| Compound | Symmetry | Method | Remark | Compression modulus [GPa] | experiment |
|---|---|---|---|---|---|
| TiMg2SiO6 | R3 | DFT-PBE | - | 175 | - |
| SnMg2GeO6 | R3 | SevenNet-l3i5 (machine-learned potential) | - | 150 | - |
| SmLuTe2 | R-3m | PET-OMat-S (machine-learned potential) | - | 61 | - |
| SnCaS2 | Cmmm | DFT-PBEsol | - | 61 | - |
| CsCl-type AgLi | Pm-3m | DFT-r2SCAN | - | 44 | - |
| NbTaP2 | Imm2 | PET-MAD-S 1.6 (machine-learned potential) | - | 174 | - |
| MgFeTe2 | P-4m2 | MACE-MPA-0 (machine-learned potential) | not the ground state | 42 | - |
| Sc5InN6 | P2/m | MACE-MPA-0 (machine-learned potential) | - | 188 | - |
| rock salt TiC | - | AM05 | - | 270 | bulk modulus = 242 GPa (NaCl structure, from elastic constants) |
| NiAl3 | Pm-3m | MACE-MPA-0 (machine-learned potential) | - | 117 | - |
| VFeO4 | Cmmm | MACE-MPA-0 (machine-learned potential) | not the ground state | 165 | VFeO4 (P2/c): bulk modulus = 174 GPa (high-pressure powder XRD) |
| MnFe2CoNi8 | C2/m | SevenNet-0 (machine-learned potential) | - | 174 | - |
| B20 FeSi | - | PET-MAD-S 1.6 (machine-learned potential) | - | 216 | bulk modulus = 176 GPa (B20, single crystal, single-crystal X-ray diffraction) |
| RuCo2Ni2Si10 | R3m | PET-OMat-S (machine-learned potential) | - | 152 | - |
| Ge2SeSO6 | Pm | SevenNet-l3i5 (machine-learned potential) | doubtful: it relaxed to a cell whose proportions differ from the given one's by over 8% | 9 | - |
| Al2CS | R3m | PET-MAD-S 1.6 (machine-learned potential) | - | 98 | - |
| Ti3ScN4 | Pm-3m | GFN1-xTB (tight binding) | - | 175 | - |
| Pd2NCl | P-4m2 | PET-OMat-S (machine-learned potential) | - | 95 | - |
| Al4PAs3 | I-42m | GFN1-xTB (tight binding) | - | 68 | - |
| α-Ta | - | DFT-PBEsol | - | 208 | bulk modulus = 196.3 GPa |
| AlB2-type ScB2 | - | DFT-r2SCAN | - | 196 | bulk modulus = 196 GPa (powder, high-pressure X-ray diffraction) |
| Cs4HgP2 | R-3m | DFT-PBEsol | - | 14 | - |
| TiTlCsBr6 | P3m1 | DFT-PBEsol | - | 10 | - |
| MgBa2S3 | P-6 | SevenNet-0 (machine-learned potential) | - | 31 | - |